Task: estimate the LDA result for rhombohedral Hf3TaSe8 (R-3m, No. 166) (remark: doubtful: it includes the strain energy of another functional's geometry).
Answer: E_form -1.2 eV per atom

Task: estimate the HSE result for hexagonal strontium nickelate.
Answer: calculated E_gap 3.0 eV

Q: What does r²SCAN give for monoclinic AuHg5 (P21/m, No. 11)?
A: The E_form is 0.1 eV per atom.

Task: estimate the HSE result for tetragonal Pb4CdS3Se2 (I4/mmm, No. 139).
Answer: mean atomic volume 27 Å³/atom

Task: estimate the mBEEF result for Pd9Ni2Au (P4/mmm) (at 6 GPa).
Answer: DOS within ~0.4 eV of E_F 1.056 states/eV per atom, degree of spin polarisation around E_F -42.35 % and highest spin magnetic moment among all atomic sites 1.072 μB

Q: What does GGA-PBEsol give for orthorhombic Zn2AlNS2 (Cmc21, No. 36)?
A: The mean atomic volume is 16 Å³/atom.

Task: estimate the rVV10 result for triclinic C18H12N2Se2 (P-1, No. 2) (at a pressure of 2 GPa).
Answer: longest C–X distance (X = first-shell neighbor) 1.443 angstrom and relative volume variation -8.708 %

Task: estimate the r2SCAN+rVV10 result for orthorhombic Mn2Zn5Ga (Pbam, No. 55).
Answer: calculated E_gap 0.0 eV

Q: What does LDA give for β-indium monoselenide (P63/mmc, No. 194) (applied [11-20]–[1-100] shear of +3.38%)?
A: The calculated minimum direct band gap is 0.237 eV.
When unstrained InSe (P63/mmc) is measured, the band gap is 1.34 eV (single crystal, 17 K, optical absorption edge).

Q: What does WC give for hexagonal barium digermanide (BaGe2) (P6/mmm, No. 191) (remark: doubtful)?
A: The average v_F is 5.214 10⁵ m/s.

Task: estimate the GGA-PBEsol result for orthorhombic Nb2CoAl3 (Cmmm, No. 65).
Answer: DOS within ~0.2 eV of E_F 0.668 states/eV per atom, degree of spin polarisation around E_F -24.43 % and highest spin magnetic moment among all atomic sites 0.542 μB

Q: What does r2SCAN+rVV10 give for hexagonal tungsten disulfide (WS2) (P-6m2, No. 187) (at a pressure of 1.5 GPa)?
A: The electron effective mass is 0.59 mₑ.

Task: estimate the r²SCAN result for hexagonal YNbN2 (P63/mmc, No. 194).
Answer: mean atomic volume 12 Å³/atom

Task: estimate the EV93 result for hexagonal Fe6GaGe (P-6m2, No. 187).
Answer: magnetic moment 1.7 μB per atom

Q: What does MACE-MPA-0 (machine-learned potential) give for tetragonal FePt3Ni12 (P4/mmm, No. 123)?
A: The C44 is 126.5 GPa, the Poisson's ratio (Voigt–Reuss–Hill average) is 0.308, the v_L (polycrystal) is 5.382 km/s, the v_t (polycrystal) is 2.834 km/s and the Debye temperature Θ_D from the average sound velocity is 412.5 K.

Task: estimate the PET-OMat-S (machine-learned potential) result for tetragonal Au7Ni (I4/mmm, No. 139).
Answer: bulk modulus B_0 141 GPa

Q: What does r²SCAN give for orthorhombic Al5PAs3Sb (Imm2, No. 44) (ordering with Imm2 symmetry, 40% of pairs unlike)?
A: The energy relative to the Imm2 ordering with 20% unlike pairs is -1.121 meV/atom.

Task: estimate the GGA-PBEsol result for Sb2Se (C2/m).
Answer: average Sb-site bond length (first coordination sphere) 3.464 angstrom

Q: What does r2SCAN+D3(BJ) give for rhombohedral InSbSeTe2 (R3m, No. 160) (at a pressure of 8 GPa)?
A: The lattice parameter a is 4.037 angstrom, the cell parameter along the c axis is 27.48 angstrom, the mass density is 7.328 g/cc, the mean nearest-neighbour distance is 2.846 angstrom, the shortest bond length from Te to its first coordination sphere is 2.816 angstrom and the longest Te–X distance (X = first-shell neighbor) is 2.893 angstrom.

Task: estimate the TASK result for rhombohedral Rb2CaSe2O8 (R-3m, No. 166) (-1.5% (0001) biaxial strain).
Answer: calculated E_gap 5.9 eV

Task: estimate the r2SCAN+rVV10 result for rhombohedral Ga4N2PSb (R3m, No. 160) (cell parameters taken from Al4N2PSb).
Answer: DOS within ~0.2 eV of E_F 0.167 states/eV per atom

Task: estimate the GGA-PBEsol result for cubic rubidium (Rb) (Im-3m, No. 229).
Answer: lattice parameter a 5.562 angstrom, mass density 1.650 g/cc, mean nearest-neighbour distance 4.817 angstrom and shortest distance between rubidium and a neighbouring atom 4.817 angstrom
As measured, it has a = 5.62 Å (bcc, equilibrium value at absolute zero) and a density of 1.53 g/cm³ (at STP).

Q: What does r²SCAN give for monoclinic Nb2CrMn3Ir6 (C2/m, No. 12) (remark: doubtful: it relaxed to a cell whose proportions differ from the given one's by over 8%)?
A: The E_form is -0.4 eV per atom.

Q: What does PET-OMat-S (machine-learned potential) give for rhombohedral Ba2InAl (R3m, No. 160)?
A: The E_form is -0.2 eV per atom.

Q: What does PET-OMat-S (machine-learned potential) give for tetragonal Nb3Mo2Cu (P4/mmm, No. 123)?
A: The lowest zone-centre optic mode frequency (negative when imaginary) is 77.34 cm-1.

Task: estimate the rev-vdW-DF2 result for monoclinic Al2SeSCl2 (Pm, No. 6) (uniaxial strain ε = -2.4% along [010]).
Answer: mean atomic volume 24 Å³/atom

Task: estimate the LDA result for chalcopyrite magnesium germanium arsenide (+1.2% (100) biaxial strain).
Answer: hole conductivity effective mass (directional harmonic mean) 0.115 mₑ

Task: estimate the r2SCAN+SOC result for BaAg2ZnSi (Imm2).
Answer: DOS within ~0.2 eV of E_F 0.303 states/eV per atom

Task: estimate the GGA-PBEsol result for monoclinic Zn2HgSe2Te (Cm, No. 8).
Answer: E_form -0.4 eV per atom

Q: What does B3LYP give for rhombohedral Mg2BO3F (R-3c, No. 167)?
A: The C33 is 86.00 GPa, the C44 is 7.36 GPa and the Poisson's ratio (Voigt–Reuss–Hill average) is 0.373.

Task: estimate the HSE result for chalcopyrite zinc tin phosphide (-1% (001) biaxial strain).
Answer: perpendicular strain ε_⊥ along the (001) normal 0.949 %

Q: What does r²SCAN give for tetragonal YPd5Se (P4/mmm, No. 123) (uniaxial strain ε = +3% along [001])?
A: The strain-induced change in total energy is 3.790 meV/atom and the uniaxial normal stress (compression negative) is 2.495 GPa.